With r2SCAN, we obtain for NbPdSi (space group #62) (+1% isotropic strain within the (001) plane) a lattice constant a of 6.529 Å, a lattice constant b of 3.789 Å, a lattice constant c of 7.387 Å, a density of 8.266 g/cm³, a mean distance to the nearest neighbour of 2.505 Å and a shortest distance from Pd to its first shell of neighbours of 2.414 Å. In the lab, NbPdSi (Pnma) shows a = 6.43, b = 3.767, c = 7.444 Å (Guinier powder X-ray diffraction, on the paper's own axes). With mBJ, we obtain for NiCdF6 (space group #148) (uniaxial strain ∥ [0001]: +2%, transverse dimensions constant) a calculated band gap of 3.60 eV. With PBEsol, we obtain for Zr2Rh4CoNi (space group Cmmm) a density of states within about 0.2 eV of the Fermi level of 1.021 states/eV per atom. Calculations on ScIrRu2 (space group P4/mmm) with MACE-MPA-0 (machine-learned potential) yield a shear modulus (Hill average) of 75.30 GPa, a Young's modulus (Hill average) of 201.4 GPa, an elastic constant C11 of 263.1 GPa, an elastic constant C12 of 193.7 GPa, an elastic constant C13 of 170.2 GPa and an elastic constant C33 of 266.6 GPa. With PBEsol, we obtain for Pt7Cu (space group #225) (+2% strain applied along the [111] axis) a volume of 14.8 Å³ per atom. In the lab, unstrained Pt7Cu (Fm-3m) shows a volume of 14.77 Å³/atom (diffraction). Calculations on Ti2NbVO8 (space group #10) (+1.5% isotropic strain within the (001) plane) with PBEsol+DMFT yield a calculated band gap of 0.60 eV. Calculations on Ti3Se4 (space group #176) with LDA yield a density of states within about 0.4 eV of the Fermi level of 0.562 states/eV per atom. Calculations on Pb7S2SeTe4 (space group #160) with PBEsol yield a volume of 30.3 Å³ per atom. With PBEsol, we obtain for CsSe3Cl (space group R3m) a volume of 41.8 Å³ per atom. Calculations on Mg4Sn3S7 (space group #44) with PET-OMAD-S (machine-learned potential) yield a shear modulus (Hill average) of 19.90 GPa, a Young's modulus (Hill average) of 54.14 GPa, a Poisson's ratio (Hill average) of 0.360, a longitudinal speed of sound in a polycrystal of 4.798 km/s, a transverse speed of sound in a polycrystal of 2.241 km/s and an elastic Debye temperature of 275.4 K. Calculations on Zr4PtIn2Ga (space group I4/mmm) with r2SCAN yield a density of states within about 0.4 eV of the Fermi level of 0.658 states/eV per atom. With PBEsol, we obtain for YFeCd5 (space group #123) (remark: not the ground state) a density of states within about 0.4 eV of the Fermi level of 0.850 states/eV per atom, a shear modulus (Hill average) of 29.06 GPa, a Young's modulus (Hill average) of 76.29 GPa, a highest zone-centre vibration of the computed cell of 211.9 cm⁻¹, a largest spin moment on one atom of 2.547 μB and a Poisson's ratio (Hill average) of 0.313.